DFT results

1. CaAlSi (space group P-6m2): r2SCAN energy of formation -0.44 eV/atom
2. trigonal K$_{5}$BaH$_{2}$ (potassium barium hydride) (space group #164): r2SCAN+rVV10 energy of formation -0.13 eV/atom
3. PbGeS2 (space group R-3m): r2SCAN energy of formation -0.37 eV/atom
4. hexagonal ScBe$_{2}$ intermetallic (space group #191): r2SCAN energy of formation -0.05 eV/atom
5. tetragonal CuAl$_{3}$As$_{2}$Se$_{2}$ (space group #115): r2SCAN energy of formation -0.68 eV/atom
6. monoclinic Sr$_{3}$Ga$_{2}$N$_{4}$ (strontium gallium nitride) (space group #15): r2SCAN energy of formation -0.78 eV/atom
7. monoclinic CsUNbO$_{6}$ (cesium uranium niobium oxide) (space group #14): r2SCAN energy of formation -3.03 eV/atom
8. Li3CoNi3Al7 (space group R3m): r2SCAN energy of formation -0.47 eV/atom
9. Mg2CdIn (space group I4/mmm): r2SCAN energy of formation -0.11 eV/atom
10. tetragonal TlSn$_{2}$Sb (thallium tin antimonide) (space group #123): r2SCAN+rVV10 energy of formation 0.09 eV/atom
11. cubic Sr$_{3}$PbO$_{4}$ (strontium lead oxide) (space group #221): r2SCAN+rVV10 energy of formation -2.58 eV/atom
12. orthorhombic MgPH (space group #40): r2SCAN energy of formation -0.44 eV/atom
13. monoclinic K$_{2}$Zn$_{2}$O$_{3}$ (potassium zinc oxide) (space group #14): r2SCAN+rVV10 energy of formation -1.59 eV/atom
14. tetragonal Cs$_{3}$Tl$_{5}$ intermetallic (space group #123): r2SCAN+rVV10 energy of formation -0.13 eV/atom
15. AgGaBr4 (space group I41/a): r2SCAN+rVV10 energy of formation -0.77 eV/atom
16. BaPbF6 (space group C2/m): r2SCAN+rVV10 energy of formation -2.98 eV/atom
17. Ag2HgI4 (space group I-42m): r2SCAN+rVV10 energy of formation -0.29 eV/atom
18. tetragonal NbWS (niobium tungsten sulfide) (space group #129): r2SCAN energy of formation -0.57 eV/atom
19. NaReO3 (space group Pm-3m): PBEsol energy of formation -1.77 eV/atom
20. rock-salt LaTe: r2SCAN+rVV10 energy of formation -1.84 eV/atom; vs experiment: formation enthalpy = -1.447 eV/atom (298 K, Knudsen effusion mass spectrometry)
21. Na3PO4 (space group Pnma): r2SCAN energy of formation -2.35 eV/atom; vs experiment: Na3PO4 (P-421c): formation enthalpy = -1917.4 kJ/mol (298 K)
22. monoclinic BiBr$_{3}$ (bismuth bromide) (space group #14): r2SCAN+rVV10 energy of formation -0.80 eV/atom; vs experiment: formation enthalpy = -276.1 kJ/mol (298 K)
23. orthorhombic PbGe$_{2}$Se$_{2}$S (space group #40): r2SCAN+rVV10 energy of formation -0.35 eV/atom
24. rhombohedral Tl$_{2}$SrS$_{2}$ (thallium strontium sulfide) (space group #166): r2SCAN energy of formation -1.25 eV/atom
25. hexagonal TaS$_{2}$ (tantalum sulfide) (space group #194): LDA energy of formation -1.16 eV/atom; vs experiment: formation enthalpy = -354 kJ/mol (powder, Kubaschewski's thermochemical tables)
26. Sc2Ni2Sn (space group Immm): r2SCAN energy of formation -0.57 eV/atom
27. rhombohedral ordered Ga$_{0.5}$Al$_{0.5}$As (space group #160): r2SCAN+rVV10 energy of formation -0.52 eV/atom
28. tetragonal BaZnPF (space group #129): HSE06 energy of formation -2.03 eV/atom
29. rhombohedral PbGeF$_{6}$ (space group #148): r2SCAN+rVV10 energy of formation -2.73 eV/atom
30. CuN3 (space group I41/amd): r2SCAN energy of formation 0.60 eV/atom; vs experiment: formation enthalpy = 281 kJ/mol
31. tetragonal ReCuAl intermetallic (space group #129): r2SCAN+rVV10 energy of formation -0.27 eV/atom
32. monoclinic Na$_{7}$P$_{5}$O$_{16}$ (space group #15): r2SCAN+rVV10 energy of formation -2.39 eV/atom